First-principles data

Sn3O4 [P42/mbc] was studied in MACE-MPA-0 (machine-learned potential), where its volume per atom equals 17.3 Å^3/atom.
rhombohedral GaInO3 [R-3] was studied in SevenNet-l3i5 (machine-learned potential), where its volume per atom equals 11.6 Å^3/atom. When GaInO3 (P63/mmc) is measured, the volume is 11.42 Å³/atom (diffraction).
Within PET-MAD-S 1.6 (machine-learned potential), CuBiSCl2 [Cmcm] is found to have a volume per atom of 21.8 Å^3/atom. In the lab, it shows a volume of 21.81 Å³/atom (diffraction).
Within PET-MAD-S 1.6 (machine-learned potential), trigonal Nb2N3 [P-3m1] is found to have a volume per atom of 10.4 Å^3/atom.
Within r²SCAN, tetragonal ordered CdSe0.5S0.5 [P-4m2] is found to have a volume per atom of 27.2 Å^3/atom.
Within GGA-PBEsol, monoclinic ordered In0.6Al0.4N [Cm] is found to have a volume per atom of 13.3 Å^3/atom.
Within GGA-PBE, fluorite calcium fluoride is found to have a volume per atom of 13.9 Å^3/atom. When it is measured, the volume is 13.59 Å³/atom (diffraction).
Within MACE-MPA-0 (machine-learned potential), orthorhombic ordered Ba0.5Sr0.5HfO3 [Imm2] is found to have a volume per atom of 14.4 Å^3/atom.